Simulation summary

PBEsol run on Co4LiScSe8 in F-43m (remark: doubtful) finished: harmonic mean of the directional hole effective masses = 1.716 m_e
r2SCAN run on ordered Ba0.5Ca0.5F2 in P4/mmm, ε_biax = +3% in the (001) plane, all other strains zero finished: effective mass of electrons = 0.63 m_e
MS2 run on CoFeNi3Pt3 in P-4m2 finished: magnetic moment per atom = 1.09 μB per atom
PBE run on CHf3N3V in I4mm, biaxially strained by +1% in the (001) plane (remark: doubtful) finished: lattice strain perpendicular to the (001) planes = -0.518 %
PBE+D3 run on B2NP in Cm, +2.4% uniaxial strain parallel to [001] finished: strain energy Es = 7.035 meV atom⁻¹, σ_uniaxial (tensile > 0) = 9.757 GPa
PBE+D2 run on AsNiSe3 in C2/m finished: near-Fermi-level density of states (DOS, window half-width ≈ 0.2 eV) = 0.595 states/eV per atom
r2SCAN+rVV10 run on MoSe3TeTi in P21/m, -0.5% uniaxial strain parallel to [100] finished: near-Fermi-level density of states (DOS, window half-width ≈ 0.4 eV) = 0.285 states/eV per atom
PET-OMAD-S (machine-learned potential) run on half-Heusler PdSbSc in F-43m finished: bulk modulus B = 101 GPa
PBE run on FK3Te in Pm-3m finished: calculated band gap Eg = 2.58 eV
PET-MAD-S 1.6 (machine-learned potential) run on osbornite (NTi), biaxially strained by +1% in the (110) plane finished: strain energy Es = 2.934 meV atom⁻¹, mean in-plane normal stress in the tension-positive convention = 4.828 GPa
LDA run on wurtzite GaN in P63mc finished: mean atomic volume = 11.1 Å³ per atom; vs expt.: volume 11.52 Å³/atom (diffraction)
LDA run on SC16 AsGa, external pressure of 4 GPa (remark: doubtful; without LO-TO splitting) finished: highest Γ-point phonon frequency = 281 cm-1; vs expt.: AsGa (F-43m) at ambient pressure: highest zone-centre phonon 268.2 cm⁻¹ (far-infrared ellipsometry)
GFN1-xTB (tight binding) run on AsB5GaN5 in P3m1 (remark: without LO-TO splitting) finished: highest Γ-point phonon frequency = 985 cm-1
GW (G₀W₀@PBEsol) run on zinc-blende AlP, biaxially strained by +1.5% in the (001) plane finished: calculated band gap Eg = 2.14 eV; vs expt.: unstrained AlP (F-43m): band gap 2.45 eV (300 K, indirect absorption edge)
PBE+D3(BJ) run on ordered SnS1.75Se0.25 in Pm, +1.5% uniaxial strain parallel to [100] finished: longest Sn bond length in the first coordination shell = 2.710 Å, ⟨ε⊥⟩ = -0.427 %
PBEsol run on fcc Ni, magnetic ordering: ferromagnetic finished: magnetic moment per atom = 0.62 μB per atom; vs expt.: Ni (Fm-3m): saturation moment per atom 0.6 μB (bulk value)
PET-OMAD-S (machine-learned potential) run on Al5Mo3 in P4/mmm finished: ΔEf = -0.13 eV/atom
PBE run on O4TaV in Cmmm, +2.4% uniaxial strain parallel to [001] (remark: doubtful: the average over energy may be far from the value at the Fermi level itself, and can even change the other way) finished: near-Fermi-level density of states (DOS, window half-width ≈ 0.2 eV) = 0.610 states/eV per atom
GFN1-xTB (tight binding) run on NbS8W3 in Pmm2 finished: mean atomic volume = 16.9 Å³ per atom
GLLB-SC run on HfS6Sn2 in P-3m1 finished: effective mass of electrons = 0.53 m_e
PET-OMAD-S (machine-learned potential) run on AuCu3-type MgPd3 finished: longitudinal sound velocity vl (polycrystalline) = 4.634 km/s, transverse acoustic velocity vT in polycrystalline form = 2.133 km/s, elastic Debye temperature θD = 290.8 K
TPSS run on Al2CuNi in P4/mmm, ε_biax = +2% in the (001) plane, all other strains zero finished: calculated band gap Eg = 0.00 eV
MACE-MPA-0 (machine-learned potential) run on O3PbTi in Amm2, biaxially strained by -2% in the (001) plane finished: mean atomic volume = 12.8 Å³ per atom; vs expt.: unstrained O3PbTi (P4mm): volume 12.67 Å³/atom (158 K, diffraction)
HSE06 run on GeSi7 in P3m1 finished: calculated minimum direct band gap = 1.535 eV
PBE0@PBE run on Ge2N4Si in P21/m, ε_biax = +1.5% in the (001) plane, all other strains zero finished: calculated band gap Eg = 4.80 eV
LDA run on IK4P in R-3m finished: lowest Γ-point phonon frequency excluding acoustic modes (imaginary reported as negative) = 47.76 cm-1
rev-vdW-DF2 run on Al2B2N3P in Pmm2, at 0.5 GPa finished: a-axis lattice constant = 3.006 Å, cell length b = 6.156 Å, c-axis lattice parameter = 5.343 Å, crystal density = 2.495 g/cm^3, mean distance to the closest neighbouring atom = 1.605 Å, smallest first-neighbour distance of aluminum = 1.721 Å
PBE run on Al4Ni2PtRu in R-3m finished: crystal density = 8.189 g/cm^3, mean distance to the closest neighbouring atom = 2.540 Å, a-axis lattice constant = 4.196 Å, c-axis lattice parameter = 20.80 Å, Pt-site bond length averaged over the 8 nearest neighbours = 2.600 Å
PBEsol run on Mg2O6SnTi in R3, biaxially strained by -1.2% in the (10-10) plane finished: calculated minimum direct band gap = 3.196 eV
PET-MAD-S 1.6 (machine-learned potential) run on AlAs3GaIn in P3m1 finished: bulk modulus B = 62 GPa
PBEsol+U run on Pb2HfTiO6 in R3m finished: harmonic mean of the directional hole effective masses = 0.536 m_e
LDA run on α-cristobalite-like CO2 in P41212 finished: mean atomic volume = 7.3 Å³ per atom; vs expt.: CO2 (Pa-3): volume 14.82 Å³/atom (150 K, diffraction)